| crystal | symmetry | system | functional | remark | result | observed |
|---|---|---|---|---|---|---|
| TbYCuInC | No. 47 | 1 + 1 superlattice | r2SCAN meta-GGA | doubtful: it includes the strain energy of another functional's geometry | formation energy -0.4 eV per atom | - |
| YHf₂N₃ | No. 164 | - | HSE06 hybrid DFT | doubtful: it includes the strain energy of another functional's geometry | formation energy -1.9 eV per atom | - |
| Ba₂SrMgSe₂S₂ | No. 6 | 1 + 1 superlattice | BEEF-vdW | doubtful: it includes the strain energy of another functional's geometry | formation energy -1.9 eV per atom | - |
| LaCuAuGe₂ | No. 119 | - | GGA-PBEsol | - | formation energy -0.6 eV per atom | - |
| Pd3Cu2 | R-3m | - | HISS | - | density of states within about 0.4 eV of the Fermi level 0.605 states/eV per atom | - |
| Ta2WFe | P4/mmm | - | DFT-LDA | - | magnetic moment 0.1 μB per atom | - |
| bismuth orthotantalate | No. 13 | - | r2SCAN meta-GGA | - | theoretical band gap 3.1 eV | BiTaO4 (phase not stated): band gap 2.7 eV |
| Hf₃Zr₃Ge₂N | No. 157 | 1 + 1 superlattice | HLE17 | - | density of states within about 0.4 eV of the Fermi level 0.834 states/eV per atom | - |
| Ag₄PtAu | No. 164 | 2 + 2 superlattice | EAM (force field) | - | volume 16 Å³ per atom | - |
| MnP-type nickel monogermanide | - | - | r2SCAN meta-GGA | - | lattice constant a 5.321 Å; lattice constant b 3.436 Å; lattice constant c 5.810 Å; density 8.210 g/cm³; mean distance to the nearest neighbour 2.324 Å; mean distance from Ni to its 10 nearest neighbours 2.560 Å | a = 5.4, b = 3.45, c = 5.85 Å (powder, X-ray diffraction, on the paper's own axes) |
| NiAs-type AlAs | P63/mmc | - | DFT-LDA | - | density of states within about 0.4 eV of the Fermi level 0.239 states/eV per atom | - |
| WBC | No. 10 | 1 + 1 superlattice | HISS | - | volume 9 Å³ per atom | - |
| Ag4Si2TeSSe4 | Cm | 1 + 1 superlattice | GGA-PBEsol | - | formation energy -0.2 eV per atom | - |
| NbS₂H | - | nanosheet, two layers, parallel, S over H | rev-vdW-DF2 | - | binding energy of the two layers 0.345 J/m² | - |
| MnCo₃Al₂Ga₂ | No. 123 | 4 + 4 superlattice | PBEsol+DMFT | - | theoretical band gap 0.0 eV | - |
| Cu₃Ag₃In₂ | No. 166 | 1 + 1 superlattice | r2SCAN meta-GGA | - | density of states within about 0.4 eV of the Fermi level 0.293 states/eV per atom | - |
| Ti₂ZnN | No. 166 | - | WC | doubtful: it includes the strain energy of another functional's geometry | formation energy -1.2 eV per atom | - |
| Ir₃NiAu | No. 13 | 2 + 2 superlattice | r2SCAN meta-GGA | - | mean distance from Ni to its 12 nearest neighbours 2.717 Å; mean distance from Au to its 12 nearest neighbours 2.747 Å | - |
| VIr₂ | No. 12 | - | HSE06 hybrid DFT | - | theoretical band gap 0.0 eV | - |
| NbNi₂ | No. 227 | - | GGA-PBEsol | - | density 9.283 g/cm³; mean distance to the nearest neighbour 2.506 Å; lattice constant a 6.701 Å; mean distance from Ni to its 6 nearest neighbours 2.369 Å | - |
| Rh₃Ni | No. 221 | - | GGA-PBEsol | - | theoretical band gap 0.0 eV | - |
| sodium metaniobate | No. 99 | - | HSE06+BSE | - | median energy of the optical transitions 6.040 eV | - |
| FeNiZn₄CdAg | No. 47 | 1 + 1 superlattice | r2SCAN meta-GGA | - | density of states within about 0.4 eV of the Fermi level 0.409 states/eV per atom; spin polarisation near the Fermi level -24.99 %; largest spin moment on one atom 2.718 μB | - |
| Sr₂Ag₂AsBi | No. 156 | - | GGA-PBEsol | - | formation energy -0.7 eV per atom | - |